compound & space group & case & experiment & method & remark & result \\
\hline
SnIn$_3$Ag$_2$Cu$_2$Ni$_4$ & Imm2, orthorhombic & - & - & SG4 & - & electronic DOS in a window of about ±0.4 eV centered on the Fermi energy 0.462 states/eV per atom \\
K$_2$TeBr$_4$I$_2$ & C2/m, monoclinic & (001) surface plane, 12.9 Å thick layer & - & HSE06 & - & calculated energy gap 2.73 eV \\
TlFeBr4 & Pnna & (001) surface, 5.1 Å film & - & HISS & not the ground state; doubtful: it includes the strain energy of another functional's geometry & E$_{surf}$ 0.03 J/m2 \\
Nb$_3$Te$_4$ & P6$_3$/m, hexagonal & substitutional Au impurity at the Nb site, with 16.7% gold & - & r2SCAN+D3(BJ) & - & electronic DOS in a window of about ±0.4 eV centered on the Fermi energy 0.443 states/eV per atom \\
ZnLiRbO$_2$ & I-4m2, tetragonal & (100) surface plane, 5.2 Å thick layer & - & HSE06 & - & calculated E$_g$ (direct) 2.290 eV \\
CrCoCu$_2$O$_4$ & C2/m, monoclinic & substitutional Ga impurity at the Cr site, on 1 of 4 sublattice sites & - & sX-LDA & - & calculated width of the largest electronic gap close to E$_F$ 3.420 eV; calculated energy gap between occupied and unoccupied states 3.420 eV; total spin moment per cell 3 Bohr magnetons; highest spin magnetic moment among all atomic sites 3.096 Bohr magnetons \\
AlCu$_3$S$_4$ & I-42m, tetragonal & neutral Al-on-Cu antisite defect (site 1 of 2), supercell size: 40 atoms & - & PBEsol & - & electronic DOS in a window of about ±0.4 eV centered on the Fermi energy 0.550 states/eV per atom \\
MgZrF6 & Fm-3m & Ta substituting for Zr, 1 in 4 & - & TM & - & total spin moment per cell 1 Bohr magnetons; highest spin magnetic moment among all atomic sites 0.776 Bohr magnetons \\
Cu$_2$PtAgIr$_8$ & Imm2, orthorhombic & - & - & GAM & - & volume 14.5 Å³ per atom \\
ordered In$_{0.5}$Ga$_{0.5}$BN$_2$ & I-42m, tetragonal & neutral Ga-on-In antisite defect, 72-atom cell, chemical potentials of the pure elements & - & SevenNet-l3i5+D3(BJ) (machine-learned potential) & - & formation energy E$_f$ -2.40 eV \\
Ru$_4$WTi$_5$ & P4/mmm, tetragonal & - & - & PBEsol & - & E$_{form}$ -0.60 eV/atom \\
Ni$_5$Co & P4/mmm, tetragonal & - & - & PBEsol & - & second-order elastic constant C$_{13}$ 181.4 GPa; second-order elastic constant C$_{33}$ 334.2 GPa; second-order elastic constant C$_{44}$ 156.8 GPa; highest spin magnetic moment among all atomic sites 1.719 Bohr magnetons; Poisson's ratio ν$_H$ in the Hill approximation 0.287; v$_L$ (polycrystal) 6.438 km s⁻¹ \\
BaAg5Zn2 & Immm & (010) surface, 11.4 Å film & - & HSE06 & doubtful & electronic DOS in a window of about ±0.2 eV centered on the Fermi energy 0.320 states/eV per atom \\
CoFeAs$_4$ & P2/m, monoclinic & - & - & PBEsol+DMFT & - & long-time d-shell moment in the paramagnet (maximum over sites) 0.380 Bohr magnetons; largest instantaneous d-electron local moment 1.643 Bohr magnetons \\
FeCo$_2$Si & Fm-3m, cubic & - & ordered moment 2.6 μB (L2_1 full Heusler, for Fe, 300 K, XMCD at L2) & MGGAC & - & electronic DOS in a window of about ±0.4 eV centered on the Fermi energy 0.232 states/eV per atom; spin polarisation of the electronic states near the Fermi level 19.78 %; highest spin magnetic moment among all atomic sites 3.144 Bohr magnetons \\
NdZnAsO & P4/nmm & (100) surface, 4.0 Å film & - & EV93 & - & electron affinity (EA) 3.75 eV \\